Q: What does PBE+D3(BJ) give for CuAlH₄ [Cmmm, orthorhombic]?
A: The density of electronic states g(E) within roughly 0.2 eV on either side of the Fermi level is 0.020 states/eV per atom.

Q: What does GGA-PBEsol give for CaCu5-type SrCu₅ (+4.5% biaxial strain parallel to (0001), zero out-of-plane strain)?
A: The density of electronic states g(E) within roughly 0.2 eV on either side of the Fermi level is 0.430 states/eV per atom.

Q: What does GGA-PBE give for CaAl2Si2 [P-3m1] (+1% biaxial strain in the (0001) plane)?
A: The density of electronic states g(E) within roughly 0.2 eV on either side of the Fermi level is 0.141 states/eV per atom, the strain energy per atom is 1.979 meV atom⁻¹ and the mean biaxial stress (tension positive) is 1.520 GPa.

Q: What does WC give for SrSn2Sb2 [P-3m1]?
A: The density of electronic states g(E) within roughly 0.2 eV on either side of the Fermi level is 0.539 states/eV per atom.

Task: estimate the r²SCAN result for InAlBi₂ [Amm2, orthorhombic].
Answer: density of electronic states g(E) within roughly 0.2 eV on either side of the Fermi level 0.362 states/eV per atom, ⟨vF⟩ 9.034 10⁵ m/s, GH 22.81 GPa, aggregate Young's modulus Y (VRH) 57.78 GPa, Poisson's ratio (Voigt–Reuss–Hill average) 0.266 and polycrystalline longitudinal sound velocity 2.958 km/s

Task: estimate the GGA-PBEsol result for In2Al2PAs3 [R3m] (-1.6% biaxial strain in the (11-20) plane).
Answer: density of electronic states g(E) within roughly 0.2 eV on either side of the Fermi level 0.433 states/eV per atom, strain energy per atom 3.605 meV atom⁻¹ and mean biaxial stress (tension positive) -1.808 GPa

Task: estimate the LDA result for Ce₂GaSb₄As [I4mm, tetragonal] (under biaxial strain of -1.2% in the (001) plane).
Answer: density of electronic states g(E) within roughly 0.2 eV on either side of the Fermi level 1.138 states/eV per atom

Task: estimate the WC result for cubic titanium hydride (uniaxial [111] strain of +2.4%, laterally clamped).
Answer: density of electronic states g(E) within roughly 0.2 eV on either side of the Fermi level 0.561 states/eV per atom and ⟨vF⟩ 1.837 10⁵ m/s

Task: estimate the LDA result for GeBi₂Se₂Te₂ [R3̄m, rhombohedral].
Answer: density of electronic states g(E) within roughly 0.2 eV on either side of the Fermi level 0.408 states/eV per atom

Q: What does LDA give for Si2CGe [Cm] (+2.4% shear strain between [010] and [001])?
A: The density of electronic states g(E) within roughly 0.2 eV on either side of the Fermi level is 0.130 states/eV per atom.

Q: What does revTPSS give for dimanganese antimonide [P4/nmm, tetragonal] (remark: not the ground state)?
A: The density of electronic states g(E) within roughly 0.2 eV on either side of the Fermi level is 0.822 states/eV per atom, the spin polarization P close to the Fermi level is -36.80 % and the maximum local spin moment is 3.069 μ_B.
Measurements on it find an ordered moment of 2.13 μB (single crystal, for Mn, single-crystal neutron diffraction extrapolated to 0 K).

Q: What does revPBE give for TiNbSi4 [Amm2]?
A: The density of electronic states g(E) within roughly 0.2 eV on either side of the Fermi level is 0.414 states/eV per atom.